Calculated properties

Task: estimate the GW (G0W0@PBE) result for LiF (#216) (external pressure of 6 GPa).
Answer: computed E_gap 12.66 eV
As measured, LiF (NaCl structure, Fm-3m) at ambient pressure has a band gap of 13.6 eV.

Q: What does PBE+D3(BJ) give for BiSbS2I2 (Pmn21) (+1.5% uniaxial strain along [100], other dimensions held)?
A: The lowest q = 0 optical phonon frequency ν_opt (minus sign if imaginary) is 27.70 cm⁻¹.

Q: What does LAK give for a 2D sheet of WS2?
A: The electron affinity (EA) is 4.03 eV.

Q: What does DFT-PBEsol give for TiPdSi2 (#26)?
A: The electronic density of states near the Fermi level (within about 0.2 eV) is 0.428 states/eV per atom.

Task: estimate the PET-OMat-S (machine-learned potential) result for In2SbAs (#115).
Answer: volume per atom 33.0 Å³ per atom

Task: estimate the PBE+D3(BJ) result for zincblende CuCl (#216) (ε_biax = +1.5% in the (110) plane, all other strains zero).
Answer: lowest q = 0 optical phonon frequency ν_opt (minus sign if imaginary) 140.8 cm⁻¹

Q: What does DFT-r2SCAN give for NbMoN2 (#187) (external pressure of 2.5 GPa)?
A: The cell length a is 2.908 Å, the c-axis length is 11.28 Å, the density is 8.714 g cm⁻³, the mean nearest-neighbor separation is 2.187 Å, the minimum first-shell distance around Mo is 2.170 Å and the maximum first-shell bond length around molybdenum is 2.173 Å.

Task: estimate the DFT (LDA) result for Heusler Li2NaSb.
Answer: E_form -0.64 eV/atom

Q: What does GW (G0W0@PBE) give for ScTaO4 (#115)?
A: The computed direct gap Eg,dir is 4.368 eV.

Q: What does MACE-MPA-0 (machine-learned potential) give for Al2B2N3As (#38)?
A: The lowest q = 0 optical phonon frequency ν_opt (minus sign if imaginary) is 83.39 cm⁻¹.

Task: estimate the DFT-PBEsol result for Sr2CaGa3Si3H3 (#146).
Answer: C33 66.73 GPa, C44 43.16 GPa, νH 0.186, longitudinal wave speed cL in a polycrystal 5.377 km s⁻¹, isotropic aggregate VS 3.341 km s⁻¹ and Debye temperature ΘD from the average sound velocity 422.0 K

Q: What does DFT-PBE give for InGaAl2N4 (Cm)?
A: The hole conductivity effective mass (directional harmonic mean) is 0.534 mₑ.

Task: estimate the PBE+D3(BJ) result for Mo4S5Se3 (#8) (biaxial ε∥ = -3.6%, (100) plane).
Answer: volume per atom 17.1 Å³ per atom

Q: What does PET-OMAD-S (machine-learned potential) give for Y3Sc2GaN6 (#156)?
A: The E_form is -1.60 eV/atom.

Q: What does MACE-MPA-0 (machine-learned potential) give for PtNiCu2Al4 (#47) (biaxial ε∥ = -2%, (001) plane) (remark: doubtful: it relaxed to a cell whose proportions differ from the given one's by over 8%)?
A: The volume per atom is 13.2 Å³ per atom.

Q: What does SevenNet-l3i5 (machine-learned potential) give for Sr2TaSnO6 (#12) (remark: without LO-TO splitting)?
A: The highest-frequency Γ mode without LO–TO splitting is 705 cm⁻¹.

Task: estimate the DFT-PBEsol result for LiOH (#160) (-4.5% uniaxial deformation along [0001], cell otherwise fixed) (remark: doubtful).
Answer: minimum first-shell distance around O 0.983 Å and maximum first-shell bond length around oxygen 0.983 Å

Q: What does DFT-PBE give for SnPbGe2 (Pmm2) (-0.8% uniaxial strain along [001])?
A: The volume per atom is 31.4 Å³ per atom.

Task: estimate the DFT-r2SCAN result for InGaSe2Te (#156) (remark: doubtful: it includes the strain energy of another functional's geometry).
Answer: E_form -0.45 eV/atom

Task: estimate the revTPSS result for Mn2AuZn (P4/mmm) (remark: not the ground state).
Answer: electronic density of states near the Fermi level (within about 0.2 eV) 0.515 states/eV per atom, ⟨vF⟩ 5.166 10⁵ m/s, degree of spin polarisation around EF -37.57 % and maximum site-projected spin moment 3.736 μB

Task: estimate the DFT-PBE result for CsS2 (#139).
Answer: volume per atom 37.3 Å³ per atom

Q: What does PET-OMat-S (machine-learned potential) give for Hf2RuN3 (#139)?
A: The E_form is -1.14 eV/atom.

Q: What does SevenNet-0 (machine-learned potential) give for In2GaAlO6 (#146)?
A: The C44 is 57.51 GPa, the νH is 0.310, the longitudinal wave speed cL in a polycrystal is 6.237 km s⁻¹, the isotropic aggregate VS is 3.272 km s⁻¹ and the Debye temperature ΘD from the average sound velocity is 488.9 K.

Q: What does PET-OMat-S+D3(BJ) (machine-learned potential) give for YAlSe3 (P63/mmc)?
A: The volume per atom is 25.1 Å³ per atom.

Task: estimate the DFT-r2SCAN result for Zr2Ti2NbN5 (#71) (biaxial ε∥ = -1.5%, (100) plane).
Answer: volume per atom 10.7 Å³ per atom

Task: estimate the DFT (LDA) result for Mo.
Answer: electronic density of states near the Fermi level (within about 0.2 eV) 0.639 states/eV per atom and ⟨vF⟩ 7.813 10⁵ m/s

Task: estimate the PBE0@PBE result for AgAlPt3O8 (#160).
Answer: computed E_gap 3.46 eV

Task: estimate the MACE-MPA-0 (machine-learned potential) result for SnGe2SiO8 (#35).
Answer: relative energy vs. Cmmm ordering 9.035 meV atom⁻¹

Task: estimate the DFT-PBE result for Pb2ScNbO6 (#38).
Answer: computed E_gap 2.59 eV
Experimentally, Pb2ScNbO6 (alloy, Pm-3m) has a band gap of 3.2 eV (optical absorption edge).

Task: estimate the vdW-DF-cx result for GeIn2S2Te2 (I-4m2) (on the lattice of GeAs2S2Te2).
Answer: electronic density of states near the Fermi level (within about 0.2 eV) 0.293 states/eV per atom

Q: What does DFT-PBEsol give for Si3C2Ge (#36) (external pressure of 16 GPa) (remark: doubtful)?
A: The electronic density of states near the Fermi level (within about 0.4 eV) is 0.212 states/eV per atom.

Task: estimate the DFT-PBEsol result for a 2D sheet of TaRhS4.
Answer: E_vac − E_VBM 5.81 eV